InAl2GaAs2Sb2 (space group Pm), +0.75% biaxial strain in the (010) plane; DFT (PBEsol); volume: 27.3 Å³/atom
Hf₂Mg₃ (space group No. 166); r2SCAN+SOC; volume: 22.6 Å³/atom
Ca2Au (space group Cmce), +1% uniaxial strain along [100]; PET-OMat-S (machine-learned potential); volume: 34.5 Å³/atom
Nb₂SiGeSe₂ (space group No. 115); rVV10; volume: 19.5 Å³/atom
stannite-type SnCdCu₂S₄, uniaxially strained by +2.4% along [001]; PET-OMAD-S (machine-learned potential); volume: 20.8 Å³/atom
LaZn₂Ca (space group No. 225); OFR2; volume: 24.5 Å³/atom
tetragonal NbLaO₄; optB86b-vdW; volume: 14.1 Å³/atom; vs experiment: NbLaO4 (C2/c): volume = 13.85 Å³/atom (diffraction)
Cs2K2ZnP2 (space group R-3m); SOGGA; volume: 36.8 Å³/atom
Sn₂Ag (space group No. 166); MACE-MPA-0 (machine-learned potential) (remark: doubtful); volume: 26.5 Å³/atom
PtIrSr₂N₂ (space group No. 47); DFT (PBEsol); volume: 18.2 Å³/atom
Y2GaAg (space group Fm-3m); HSE06 hybrid DFT; volume: 23.7 Å³/atom
GaAgMgCa (space group No. 216); MS2; volume: 21.1 Å³/atom
As₂Te₅ (space group No. 12); DFT-LDA; volume: 29.2 Å³/atom
MoWTaAg (space group No. 47); r2SCAN meta-GGA; volume: 16.5 Å³/atom
Hg₂CsRbAs₂ (space group No. 164); HSE06 hybrid DFT; volume: 34.2 Å³/atom
NiAs-type MgSe, biaxial ε_∥ = -1.5%, (0001) plane; HSE12; volume: 19.8 Å³/atom